Calculated properties

## trigonal ZrTe2 (P-3m1), ultrathin sheet, 1 layer
PW91 results
work function: 4.79 eV

## TaWTe4 (Cm), sheet, 2 layers
DFT-LDA results
work function: 5.11 eV

## rhombohedral PtPdSTe (R3m), ultrathin sheet, 3 layers
MS2 results
remark: doubtful
work function: 5.67 eV

## AlIr, (110) surface slab, about 11 Å thick, with Zr for the outermost Al
GGA-PBEsol results
work function: 3.89 eV

## trigonal Sn2CuCo(11-20) slab (P-3m1), 6.0 Å film
DFT-LDA results
work function: 4.43 eV

## CsCl-type RhMg(110) slab, 8.7 Å film
GGA-PBE results
work function: 4.27 eV

## galena (PbS), (110)-oriented surface, 6.3 Å film
DFT-LDA results
work function: 4.49 eV
lab value: PbS (Fm-3m): work function 4.8 eV

## TaN (P-62m), (10-10) surface, 16.6 Å film
GGA-PBE results
work function: 4.39 eV
lab value: TaN (phase not stated): work function 4.3 eV (film, approximate, gate metal)

## orthorhombic BiInNi2(100) slab (Pmn21), 8.1 Å film
GGA-PBEsol results
work function: 4.33 eV

## Sr4As2O (I4/mmm), (100) surface, 7.3 Å film
r²SCAN results
work function: 2.93 eV

## trigonal Al2GaCaAs(11-20) slab (P3m1), 6.3 Å film
GGA-PBE results
work function: 3.96 eV

## rhombohedral NbSe2 (R-3m), ultrathin sheet, 4 layers
PBE+D3(BJ) results
work function: 4.96 eV
lab value: NbSe2 (P63/mmc): work function 5.9 eV

## TiVGe2Si2 (C2), (100) surface, 4.2 Å film
DFT-LDA results
work function: 4.64 eV

## CrCo2Si (Fm-3m), (110) surface, 7.9 Å film
GGA-PBEsol results
work function: 4.84 eV

## orthorhombic NiPtFe(100) slab (Imm2), 6.7 Å film
GGA-PBE results
work function: 4.50 eV

## Ag, (0001) film, about 7 Å thick, with Au for the outermost Ag
GGA-PBE results
work function: 5.16 eV

## delta′-NbN(11-20) slab, 8.9 Å film
GGA-PBEsol results
work function: 3.97 eV
lab value: NbN (phase not stated): work function 3.92 eV

## HfTiSi4 (F222), (110) surface, 4.3 Å film
GGA-PBEsol results
remark: doubtful
work function: 3.77 eV

## trigonal Al2GaNi2(11-20) slab (P3m1), 6.0 Å film
DFT-LDA results
work function: 4.78 eV

## PtTiSe3Te, As_Te in a sheet, 1 in 6
GGA-PBEsol results
remark: doubtful
work function: 4.59 eV

## Mo(001) slab, 12.6 Å film
GGA-PBE results
work function: 3.82 eV
lab value: work function 4.5 eV (single crystal, (001) face, thermionic emission)

## tetragonal Cu2SrSb2(100) slab (P4/nmm), 9.2 Å film
vdW-DF results
work function: 3.97 eV

## eta-Sn4Au(001) slab (Ccce), 9.8 Å film
GGA-PBE results
work function: 4.30 eV

## cubic RuMo(110) slab (Pm-3m), 8.8 Å film
GGA-PBE results
work function: 4.68 eV

## 4H-Cu(10-10) slab, 4.5 Å film
DFT-LDA results
work function: 5.10 eV
lab value: Cu (Fm-3m): work function 4.5 eV (approximate)

## Na2Au (I4/mcm), (101) surface, 8.7 Å film
GGA-PBEsol results
work function: 2.83 eV

## orthorhombic FeOCl (Pmmn), ultrathin sheet, 3 layers
optB88-vdW results
remark: not the ground state
work function: 6.56 eV

## B20 MnSi(001) slab, 8.9 Å film
BLYP results
work function: 3.72 eV

## orthorhombic Cr2MoGe6(001) slab (C222), 20.0 Å film
r²SCAN results
remark: doubtful
work function: 4.50 eV

## cubic AlBeB(110) slab (F-43m), 7.0 Å film
PBE+D3(BJ) results
work function: 4.44 eV

## orthorhombic B3As2Sb(100) slab (Imm2), 5.2 Å film
GGA-PBE results
work function: 5.22 eV

## CoVSi, (110) surface slab, about 12 Å thick (on the ordered crystal's own axes), with Ti for the outermost Si
r²SCAN results
remark: doubtful
work function: 4.24 eV